La6Al7 [R-3m] was studied in r2SCAN, where its mean density of states in a window of roughly ±0.4 eV centred on EF equals 0.646 states/eV per atom. monoclinic Pd5Zn6 intermetallic [No. 12] was studied in rev-vdW-DF2, where its mean density of states in a window of roughly ±0.4 eV centred on EF equals 0.313 states/eV per atom. Within MACE-MPA-0 (machine-learned potential), hexagonal Y3Pd2Sn3 intermetallic [No. 189] is found to have a compression modulus of 70 GPa. tetragonal Pt4Pd4Zn intermetallic [No. 139] was studied in WC, where its mean density of states in a window of roughly ±0.2 eV centred on EF equals 1.185 states/eV per atom. Within HSE06, Ag substituting for Pt in La8RuIrPt2 [P2/m] (1 in 8) is found to have a substitution energy of 2.68 eV. Mo at the In position (MoIn) in trigonal InSiTe3 [No. 162] (1 in 6) was studied in r2SCAN+rVV10, where its unit cell dimension a equals 7.062 angstrom, its c lattice constant equals 7.229 angstrom, its mean dopant–neighbour distance over the 6 closest atoms equals 2.856 angstrom and its relative change in volume per atom equals -0.964 %. orthorhombic Y6AsPSb4 [No. 65] was studied in HSE06, where its isotropic aggregate VS equals 2.815 km/s and its ΘD (elastic) equals 307.1 K. The neutral H interstitial (H_i) in cubic SrW4O12 (strontium tungsten oxide) [No. 229] (34-atom cell, from the pure elements) was studied in HSE06 (remark: doubtful: it includes the strain energy of another functional's geometry), where its ΔEf equals 3.78 eV. Within r2SCAN, orthorhombic Mg2Au intermetallic [No. 62] is found to have a unit cell dimension a of 6.011 angstrom, a unit cell dimension b of 4.470 angstrom and a c lattice constant of 8.441 angstrom. Experiment gives it a = 6.114, b = 4.52, c = 8.256 Å (diffraction, on the paper's own axes). Within rMS-RPBEl, Cu substituting for Ni (site 1 of 4) in Co2PtNi9 [P4/mmm] (5.56% Cu) is found to have a mean density of states in a window of roughly ±0.4 eV centred on EF of 1.074 states/eV per atom, a spin polarization ratio near the Fermi energy of -66.03 %, a total spin magnetic moment of the cell of 19.94 Bohr magnetons and a maximum site-projected spin moment of 1.926 Bohr magnetons. Neutral Al on the Sc site (AlSc) in hexagonal ScAg3Al2 intermetallic [No. 194] (36-atom cell) was studied in r2SCAN, where its mean density of states in a window of roughly ±0.4 eV centred on EF equals 0.404 states/eV per atom. Within RS-DDH, Tl at the K position (TlK) in tetragonal K2LiScCl6 (potassium lithium scandium chloride) [No. 87] (1 in 10) is found to have a computed maximum gap around the Fermi energy of 6.776 eV and a computed HOMO-LUMO energy gap ΔEHL of 6.776 eV. Within PBEsol, a (010) film of TaWMo2 (about 9 Å thick (on the ordered crystal's own axes)) is found to have a unit cell dimension a of 3.169 angstrom, a unit cell dimension b of 8.935 angstrom, a ⟨dNN⟩ of 2.683 angstrom and a distance between the outermost atomic planes of 6.762 angstrom. Within MGGAC, the (11-20) surface of Ca2AuO2Br [R-3m] (5.7 Å film) is found to have an EA of 1.86 eV. tetragonal Ca3PdAg2 intermetallic [No. 123] was studied in HISS, where its mean density of states in a window of roughly ±0.4 eV centred on EF equals 0.452 states/eV per atom. Zn at the Ag position (ZnAg) in monoclinic Pt2AgB (platinum silver boride) [No. 11] (1 in 8) was studied in PBEsol, where its substitution energy equals -0.56 eV.